crystal  symmetry  system  method  result  measured
Mn$_3$Co$_6$Ga$_2$Ge (manganese cobalt gallium germanide)  P$\bar{3}$m1, trigonal  -  PBE  mean atomic volume 11.7 Å^3/atom  -
GaSb (gallium antimonide)  -  +2% [111] uniaxial strain  LDA  mean atomic volume 28.5 Å^3/atom  -
BeCd$_3$Zn$_3$Se$_7$ (beryllium cadmium zinc selenide)  R3m, rhombohedral  -  PBEsol  formation energy per atom -0.58 eV/atom  -
intermetallic FePtNi  P3m1, trigonal  same cell size and shape as FeCoNi  PBEsol  ρ × λ parallel to the c axis 9.701 10⁻¹⁶ Ω m²  -
KAlRu$_2$O$_6$ (potassium aluminum ruthenium oxide)  Imm2, orthorhombic  biaxial ε$_∥$ = -0.5%, (001) plane  PBEsol  energy difference ΔE with respect to the unstrained lattice 0.544 meV/atom; avg. in-plane stress (+ = tension) -1.431 GPa  -
Ge$_2$COS  Cc, monoclinic  biaxial ε$_∥$ = +1.5%, (001) plane  MACE-MPA-0 (machine-learned potential)  mean atomic volume 18.2 Å^3/atom  -
B2AlP2As  P3m1  +1.2% uniaxial strain along [0001]  TPSS  energy difference ΔE with respect to the unstrained lattice 1.856 meV/atom; uniaxial stress (tension positive) 3.265 GPa  -
chalcopyrite MgSnAs$_2$  -  -  PBEsol  hole conductivity effective mass (directional harmonic mean) 0.114 m_0; Voigt–Reuss–Hill shear modulus 21.49 GPa; Young's modulus (Voigt–Reuss–Hill average) 56.57 GPa; c$_{11}$ 69.75 GPa; c$_{12}$ 41.63 GPa  -
Cd2SeTe  P3m1  -  PBE+D3(BJ)  mean atomic volume 32.0 Å^3/atom  -
D019 V3Sn  P63/mmc  -  PET-OMat-S (machine-learned potential)  mean atomic volume 15.7 Å^3/atom  volume 15.99 Å³/atom (diffraction)
VSnS4  -  sheet, +2% biaxial strain in its plane  r2SCAN  net magnetization 0.16 Bohr magnetons per atom  -
Ge2Sc2Te5  P-3m1  -  GLLB-SC  calculated minimum vertical band gap 1.322 eV  -